{"formula": "rhombohedral C3H12AlN", "sg": "R3m", "case": "under biaxial strain of +2.4% in the (11-20) plane", "xc": "DD-r²SCANH", "calculated band gap [eV]": 8.92}
{"formula": "tetragonal La2Ru3CoAl4 intermetallic", "sg": "P-4m2", "xc": "DFT (PBEsol)", "calculated band gap [eV]": 0.00}
{"formula": "triclinic C9H9NO2", "sg": "P-1", "case": "under biaxial strain of +2.4% in the (001) plane", "xc": "PBEsol+D3(BJ)", "calculated band gap [eV]": 2.72}
{"formula": "tetragonal TiMo intermetallic", "sg": "P4/nmm", "case": "in the MoW lattice", "xc": "DFT (r2SCAN)", "calculated band gap [eV]": 0.00}
{"formula": "triclinic C7H7NO3Te", "sg": "P-1", "xc": "r²SCAN+rVV10", "calculated band gap [eV]": 1.67}
{"formula": "tetragonal MnCo3Fe2Ni2 intermetallic", "sg": "P-4m2", "case": "in the MnCo3Pt2Ni2 lattice", "xc": "hybrid DFT (HSE06)", "calculated band gap [eV]": 0.00}
{"formula": "YIr2Ge2", "sg": "P4/nmm", "xc": "hybrid DFT (HSE06)", "calculated band gap [eV]": 0.00}
{"formula": "WMo2S2Te4", "sg": "P3m1", "xc": "DFT (LDA)", "calculated band gap [eV]": 0.00}
{"formula": "hexagonal Ba5Mg intermetallic", "sg": "P-62m", "xc": "hybrid DFT (HSE06)", "calculated band gap [eV]": 0.00}
{"formula": "rhombohedral niobium vanadium ruthenium germanide (NbVRu3Ge2)", "sg": "R3m", "xc": "DFT (LDA)", "calculated band gap [eV]": 0.00}
{"formula": "orthorhombic In6PSb5", "sg": "Pmmm", "xc": "DFT (r2SCAN)", "calculated band gap [eV]": 0.00}
{"formula": "Cu4CdHgSn2Se4Te4", "sg": "Amm2", "xc": "vdW-DF2", "calculated band gap [eV]": 0.00}
{"formula": "Pt2NiCu2Al5", "sg": "Cm", "xc": "hybrid DFT (HSE06)", "calculated band gap [eV]": 0.00}
{"formula": "orthorhombic magnesium silver zinc telluride (MgAgZn2Te4)", "sg": "Ama2", "xc": "DFT (r2SCAN)", "calculated band gap [eV]": 0.00}
{"formula": "triclinic GaAlCs2C4O12", "sg": "P-1", "xc": "evGW0@r²SCAN", "calculated band gap [eV]": 7.25}
{"formula": "trigonal lanthanum lithium cadmium arsenide (LaLiCdAs2)", "sg": "P3m1", "case": "+1.5% equibiaxial strain in (0001), other strain components zero", "xc": "DFT (PBEsol)", "calculated band gap [eV]": 0.88}
{"formula": "monoclinic BiSr2SbO4BrCl", "sg": "Pm", "case": "P = 4 GPa", "xc": "hybrid DFT (HSE06)", "calculated band gap [eV]": 4.44}
{"formula": "tetragonal uranium tungsten nitride (UWN4)", "sg": "P4/mmm", "case": "under biaxial strain of +1% in the (001) plane", "xc": "HSE12", "calculated band gap [eV]": 0.00}
{"formula": "KTaO3", "sg": "Pm-3m", "case": "-0.5% biaxial strain in the (110) plane", "xc": "HSEsol", "calculated band gap [eV]": 3.41, "experimental value": "unstrained KTaO3 (Pm-3m): band gap 3.5 eV (powder, diffuse reflectance)"}
{"formula": "Zr3Pt2NiGe3", "sg": "P3m1", "xc": "DSH+SOC", "calculated band gap [eV]": 0.85}
{"formula": "orthorhombic Pt2Al intermetallic", "sg": "Pmma", "case": "-3% equibiaxial strain in (100), other strain components zero", "xc": "DFT (r2SCAN)", "calculated band gap [eV]": 0.00}
{"formula": "CsSbH", "sg": "C2/m", "xc": "hybrid DFT (HSE06)", "calculated band gap [eV]": 0.97}
{"formula": "triclinic C18H4F4N4S4", "sg": "P-1", "case": "P = 3 GPa", "xc": "HSE06+D3", "calculated band gap [eV]": 1.65}
{"formula": "cubic Cr2Os intermetallic", "sg": "Fd-3m", "xc": "HSE12s", "calculated band gap [eV]": 0.00}